DFT results

We ran DFT (PBE) on a (11-20) slab of AsGa$_3$P$_2$ (P3m1) (5.9 Å film) and found that its E$_{vac}$ − E$_{VBM}$ is 5.27 eV.

We ran DFT (r2SCAN) on neutral tantalum on the niobium site in C$_3$NbTaW (I4mm) (30-atom cell) and found that its mean density of states in a window of roughly ±0.4 eV centred on E$_F$ is 0.332 states/eV per atom.

When Cs2TeSeO8 (I-4m2) is calculated with PBE+D3(BJ), the theoretical energy band gap is 0.00 eV.

When the (001) surface of PdSi (P4/nmm) (5.0 Å film) is calculated with DFT (r2SCAN) (remark: doubtful), the mean density of states in a window of roughly ±0.2 eV centred on E$_F$ is 0.265 states/eV per atom.

When an isolated sheet of Se$_5$Ta$_2$ (Pmmn) (2 layers) is calculated with PBE+D3(BJ), the electron band mass is 0.35 m₀.

We ran PET-MAD-S 1.6 (machine-learned potential) on Al$_3$As$_2$In$_2$P$_3$ (R3m) and found that its G$_H$ is 36.34 GPa, its VRH Young's modulus is 92.56 GPa, its second-order elastic constant C$_{11}$ is 123.6 GPa, its second-order elastic constant C$_{12}$ is 44.58 GPa, its second-order elastic constant C$_{13}$ is 35.15 GPa and its second-order elastic constant C$_{33}$ is 136.3 GPa.

Experiment gives CSi (F-43m) a band gap of 2.39 eV (3C). When 3C-CSi (F-43m) is calculated with PW91, the theoretical maximum gap around the Fermi energy is 1.398 eV and the theoretical occupied-unoccupied gap is 1.398 eV.

Measurements on bulk O2Si (P42/mnm) find an optical gap of 8.75 eV (single crystal, 290 K, optical absorption threshold). When a (100) slab of low cristobalite (O$_2$Si) (5.0 Å film) is calculated with HSE06@PBE, the theoretical direct band gap is 7.668 eV.

When a (111)-oriented film of Cr (about 11 Å thick) is calculated with rVV10, the mean density of states in a window of roughly ±0.2 eV centred on E$_F$ is 1.026 states/eV per atom.

We ran DFT (PBE) on a (0001) slab of phenacite-type Ge$_3$N$_4$ (4.7 Å film) and found that its EA is 5.71 eV.

When a zinc-on-aluminum substitution (next to 11 Al, 2 Cu and 2 Ir) in Al$_8$Cu$_3$Ir (C222) (12.5% Zn) is calculated with DFT (r2SCAN), the mean density of states in a window of roughly ±0.4 eV centred on E$_F$ is 0.345 states/eV per atom.

We ran PET-OMat-S (machine-learned potential) on HfO$_4$W (P4/mmm) and found that its volume is 10.8 Å³ per atom.

When a neutral niobium monovacancy (site 2 of 2) in Nb$_3$S$_8$Sn (Imm2) (24-atom cell) is calculated with PBE+D3(BJ) (remark: doubtful), the mean density of states in a window of roughly ±0.4 eV centred on E$_F$ is 0.458 states/eV per atom.

When a silver-on-copper substitution in Ba$_2$Cu$_2$LaO$_8$Ta (P4/mmm) (1 in 4) is calculated with MACE-MPA-0 (machine-learned potential), the ΔE$_{sub}$ is 1.09 eV.

We ran PBE+D3(BJ) on NbS$_3$SeW (P3m1) and found that its lattice constant a is 3.258 Å and its c-axis length is 12.13 Å.

When an isolated sheet of 1T-PtSSe (2 layers) is calculated with PBE+D3(BJ) (remark: doubtful), the E$_{vac}$ − E$_{VBM}$ is 5.68 eV.